Simulation summary

PET-OMat-S (machine-learned potential) gives Co₂CuIn (P4/mmm) (remark: doubtful: it relaxed to a cell whose proportions differ from the given one's by over 8%) a volume of 13.5 Å^3/atom.
DFT-LDA gives RbAgPtF₆ (P312) a volume of 17.4 Å^3/atom.
DFT (PBEsol) predicts that Rb₂KNbO₄ (I4̄2m) has a volume of 23.0 Å^3/atom.
PBEsol+D3(BJ) gives CsO4I (F-43m) a volume of 23.4 Å^3/atom. Measurements on CsO4I (Pnma) find a volume of 21.20 Å³/atom (diffraction).